Computed values

- rhombohedral ordered Ge0.625Si0.375 [R3m], under uniaxial strain of +2.4% in the [11-20] direction, other dimensions fixed: HSE (remark: without LO-TO splitting) highest Γ-point phonon frequency 411 cm-1
- rhombohedral CuInSn [R-3m]: r2SCAN+D3(BJ)-ATM formation energy from the elements -0.01 eV/atom
- orthorhombic CrRh [Pmma], at 6 GPa: HSE calculated band gap 0.00 eV
- cubic Y3GaN [Pm-3m]: r²SCAN formation energy from the elements -1.15 eV/atom
- orthorhombic In2GaN3 [Cmc21]: r²SCAN formation energy from the elements -0.25 eV/atom
- trigonal Cd3Be3S5Te [P3m1]: SevenNet-0 (machine-learned potential) formation energy from the elements -0.63 eV/atom
- tetragonal BaSrCa2P2O [I4mm], -1% [001] uniaxial strain: r²SCAN V/N 24.5 Å³ per atom
- monoclinic HfO2 [P21/c]: HSE calculated band gap 5.66 eV; vs experimental value: band gap 5.7 eV (monoclinic)
- tetragonal GeBiO2I [I4mm]: r²SCAN formation energy from the elements -1.08 eV/atom
- orthorhombic Mg2Cd2Se3S [Pmm2]: GGA-PBEsol (remark: doubtful) average ε∞ 8.574, polarization-averaged long-wavelength refractive index 2.928
- trigonal LiGaTe2 [P3m1]: TASK calculated band gap 0.49 eV; vs experimental value: LiGaTe2 (chalcopyrite, I-42d): band gap 2.41 eV (single crystal, 298 K)
- KTiO3 [C2/m]: GGA-PBEsol V/N 12.2 Å³ per atom
- orthorhombic Ba2HfO4 [Pbam]: GGA-PBEsol effective mass of electrons 0.55 m0
- rutile VO2 [P42/mnm], +1.5% biaxial strain in the (110) plane: r²SCAN lowest zone-centre optic mode frequency (negative when imaginary) -322.1 cm-1
- Hg3Cd5S5Se3 [P3m1]: r²SCAN lowest zone-centre optic mode frequency (negative when imaginary) 14.07 cm-1
- HfZrIn [I4mm]: r2SCAN+SOC calculated band gap 0.00 eV
- chalcopyrite CuAlSe2: PET-OMat-S+D3(BJ) (machine-learned potential) V/N 21.3 Å³ per atom; vs experimental value: volume 21.54 Å³/atom (diffraction)
- rhombohedral KBrCl2 [R-3m], +3% shear deformation between [1-100] and [0001]: r²SCAN average nearest-neighbor distance 2.599 Å, shortest bond length from Cl to its first coordination sphere 2.411 Å, distance from Cl to its farthest first-shell neighbor 2.411 Å
- tetragonal Sr2Mn2OTe2F2 [I4/mmm], -0.5% [110] uniaxial strain: r²SCAN largest local magnetic moment (spin contribution) 4.141 μ_B, E_strained − E_unstrained 0.156 meV per atom, stress along the uniaxial loading direction (positive for tension) -0.493 GPa
- Mo2Pt3Ni [P-6m2]: GGA-PBEsol elastic constant C33 474.7 GPa, elastic constant C44 96.35 GPa, Hill-averaged Poisson ratio 0.368, vL (polycrystal) 4.857 km/s, transverse wave speed cT in a polycrystalline solid 2.220 km/s, Debye temperature ΘD from the average sound velocity 306.5 K
- monoclinic BaSr2Zn3O6 [C2]: GGA-PBEsol effective mass of electrons 0.36 m0
- ZrHfN2 [Pmmn]: LDA formation energy from the elements -2.18 eV/atom
- orthorhombic TaIrRhZn [Imm2]: LDA N(E) within ~0.4 eV of EF 0.310 states/eV per atom
- Nb2WMoC4 [P3m1]: PET-OMat-S (machine-learned potential) elastic constant C44 131.5 GPa, Hill-averaged Poisson ratio 0.273, vL (polycrystal) 7.446 km/s, transverse wave speed cT in a polycrystalline solid 4.163 km/s, Debye temperature ΘD from the average sound velocity 618.6 K
- rhombohedral ordered In1.5Al0.5Se3 [R3], -1.5% biaxial strain parallel to (0001): HSE calculated band gap 0.55 eV
- cubic MgTaIrZn [F-43m]: SevenNet-0 (machine-learned potential) formation energy from the elements -0.32 eV/atom
- orthorhombic PbCdO2 [Pnma], at 8 GPa: r²SCAN lowest zone-centre optic mode frequency (negative when imaginary) 35.58 cm-1, average ε∞ 6.666, polarization-averaged long-wavelength refractive index 2.582
- NaBa2AgBr6 [R3], at 1 GPa: SevenNet-0 (machine-learned potential) V/N 33.2 Å³ per atom
- tetragonal FePt2Rh [I-4m2], at 4 GPa: GGA-PBEsol V/N 13.7 Å³ per atom
- Ge2SO3 [P21]: HSE formation energy from the elements -1.30 eV/atom
- tetragonal WRu2Ni [I4/mmm], cell parameters taken from WCo2Ni: GGA-PBEsol N(E) within ~0.2 eV of EF 0.851 states/eV per atom, ⟨vF⟩ 4.779 10⁵ m/s, largest local magnetic moment (spin contribution) 0.000 μ_B
- rhombohedral NaAg2ScCl6 [R-3], +2% [1-100] uniaxial strain: HSE (remark: doubtful: the cell may not be fully relaxed) calculated Eg^dir 4.755 eV, E_strained − E_unstrained 0.691 meV per atom